DFT results

1. rhombohedral Al₂PAs in R3m: PBE+SOC directionally averaged hole effective mass (harmonic mean) 0.291 m_e
2. trigonal Ag₂Ga₃ in P-3m1: MACE-MPA-0 (machine-learned potential) average volume per atom 19.6 Å³ per atom
3. cubic MgNiFe₄O₈ in F-43m: rigid-ion Morse (force field) (remark: without LO-TO splitting) highest phonon wavenumber at q = 0 (without LO–TO splitting) 850 1/cm
4. trigonal Zn₃Se₂Te in P-3m1, constrained to the Sn₃Se₂Te lattice: SCAN density of states N(E) averaged over approximately E_F ± 0.2 eV 0.341 states/eV per atom
5. trigonal BaCaSb₄O₁₂ in P-31m, (0001) biaxial strain, ε = -1.6%: GGA-PBEsol average volume per atom 14.4 Å³ per atom
6. berndtite (stannic sulfide) in P-3m1, shear strain of +0.75% between the [11-20] and [0001] directions: HSE06@PBE calculated E_g (direct) 2.588 eV [measured: unstrained SnS2 (CdI2 type (C6), P-3m1): smallest direct gap = 2.88 eV (direct transition, optical absorption)]
7. WSiC2 in P63mc, +3% uniaxial strain along [11-20]: GGA-PBE average Poisson strain -0.716 %
8. tetragonal Ba₂InSbO₆ in P4/mmm: MACE-MPA-0+D3(BJ) (machine-learned potential) K_0 119 GPa
9. trigonal MgGeO₂ in P3m1: vdW-DF-C09 (remark: doubtful: it includes the strain energy of another functional's geometry) ΔH_f -1.78 eV/atom
10. trigonal GeZrTiO₆ in P3m1: SevenNet-0 (machine-learned potential) average volume per atom 10.1 Å³ per atom
11. monoclinic YScIn₂N₄ in Cm, (100) biaxial strain, ε = +2%: GGA-PBE average volume per atom 13.5 Å³ per atom
12. tetragonal SiZrTa₂O₈ in P-4m2: GGA-PBE average volume per atom 10.8 Å³ per atom
13. stannite-type copper magnesium tin selenide, constrained to the Cu₂CdSnSe₄ lattice: GGA-PBEsol average nearest-neighbor distance 2.454 Å, average Mg-site bond length (4 nearest neighbors) 2.601 Å
14. monoclinic InAl₃As₄ in Pm: GW (G0W0@PBE) calculated bandgap energy 1.77 eV
15. BAlAsSb in Pmm2, +1.5% uniaxial strain along [010]: PET-OMAD-S (machine-learned potential) average volume per atom 20.5 Å³ per atom
16. cubic Ba₄TeSe₃ in Pm-3m: GGA-PBE lowest ω_opt(Γ) (< 0 if imaginary) 47.13 1/cm, orientationally averaged electronic relative permittivity ε_r,∞ 5.427, n_∞ (orientational average) 2.330, refractive index difference n_e − n_o 0.000
17. rhombohedral Mg₂ZrTiS₆ in R3: HSEsol calculated E_g (direct) 2.280 eV
18. trigonal Zn₃Hg₃S₃TeSe₂ in P31m, constrained to the Cd₃Hg₃S₃TeSe₂ lattice: HSE calculated bandgap energy 0.84 eV
19. wurtzite gallium(III) antimonide in P6₃mc, -2.4% axial strain in the [11-20] direction: SevenNet-l3i5 (machine-learned potential) lowest ω_opt(Γ) (< 0 if imaginary) 42.43 1/cm
20. orthorhombic W₃Cu₂Al₄ in C222: GGA-PBE density of states N(E) averaged over approximately E_F ± 0.2 eV 0.738 states/eV per atom
21. orthorhombic LiLaGeP₂ in Pmmm: PET-OMAD-S (machine-learned potential) K_0 62 GPa
22. gallium monoarsenide, (001) biaxial strain, ε = +1%: DFT-LDA (remark: without LO-TO splitting) highest phonon wavenumber at q = 0 (without LO–TO splitting) 269 1/cm [measured: unstrained GaAs (F-43m): highest zone-centre phonon = 269.1 cm⁻¹ (polycrystal, 295 K, micro-Raman)]
23. SnCdSeTe, sheet: GGA-PBEsol (remark: doubtful) CBM depth below vacuum 3.91 eV
24. orthorhombic Ba₃Ti₂NbO₉ in Cmmm: optB88-vdW (remark: doubtful) density of states N(E) averaged over approximately E_F ± 0.4 eV 0.192 states/eV per atom